Simulation summary

Y₄LaBaO₈ (Pmn2₁, No. 31)
functional: r²SCAN
B0: 128 GPa

Pd₂Zr (I4/mmm, No. 139)
functional: r²SCAN
B0: 161 GPa

TlIn2Ga2O6(AsO4) (R-3)
functional: r²SCAN+rVV10
B0: 158 GPa

Be₄Sr₃BaF₁₆ (P4̄, No. 81)
functional: r²SCAN
B0: 78 GPa

magnesium chromate(VI) (MgCrO₄) (C2/m, No. 12)
functional: r²SCAN
B0: 95 GPa

AuBaAs (P6₃/mmc, No. 194)
functional: r²SCAN
B0: 58 GPa

Ni₁₆Mg₁₅CuO₃₂ (I4/mmm, No. 139)
functional: r²SCAN+U
B0: 190 GPa

Hf₃Sr₂N₅ (P2₁/m, No. 11)
functional: r²SCAN
B0: 155 GPa

RuTaTe₄ (Pmn2₁, No. 31)
functional: r²SCAN
B0: 27 GPa

Al₂Fe₃Si₃ (P1̄, No. 2)
functional: r²SCAN
B0: 187 GPa
lab value: bulk modulus = 152 GPa (polycrystal, 98% dense, ultrasonic sound velocities)

Cu₈GdLiSb₆F₄₈ (R3̄, No. 148)
functional: r²SCAN
B0: 20 GPa

Al₂GaSc₃ZnO₁₀ (C2/c, No. 15)
functional: r²SCAN
B0: 174 GPa

tungstenite (tungsten disulphide) (P6₃/mmc, No. 194)
functional: r²SCAN+rVV10
B0: 61 GPa
lab value: bulk modulus = 61 GPa

Bi₂PtNi (P3̄m1, No. 164)
functional: r²SCAN+rVV10
B0: 114 GPa

PdAl4F15 (P-1)
functional: r²SCAN
B0: 50 GPa

Hf₆O (R3̄, No. 148)
functional: r²SCAN
B0: 135 GPa

ScLiTe₂ (R3̄m, No. 166)
functional: r²SCAN
B0: 37 GPa

ScMn6Ge6 (P6/mmm)
functional: r²SCAN
B0: 139 GPa

ZrSc₅C₄ (C2/m, No. 12)
functional: r²SCAN
B0: 118 GPa

TiNi3-type Pd₃Th
functional: r²SCAN
B0: 149 GPa

PtRhNaSi (Cmcm, No. 63)
functional: r²SCAN
B0: 114 GPa

Mg₁₂TeS₁₁ (Pmmm, No. 47)
functional: r²SCAN
B0: 75 GPa

MgPdAl6V8O32 (R3)
functional: r²SCAN+rVV10
B0: 62 GPa

Bi3AsO6 (P-1)
functional: r²SCAN
B0: 48 GPa